formula, symmetry, functional, remark, volume [Å³/atom], lab value
NbScSn, #129, MACE-MPA-0 (machine-learned potential), -, 21.7, -
NbAu3, P63/mmc, PBEsol, -, 17.2, -
C2SbO3, C2/m, MACE-MPA-0+D3(BJ) (machine-learned potential), doubtful: it relaxed to a cell whose proportions differ from the given one's by over 8%, 14.9, -
CaO6Sr2W, #12, r2SCAN+rVV10, -, 13.7, "CaO6Sr2W (P21/c): volume = 13.84 Å³/atom (293 K, diffraction)"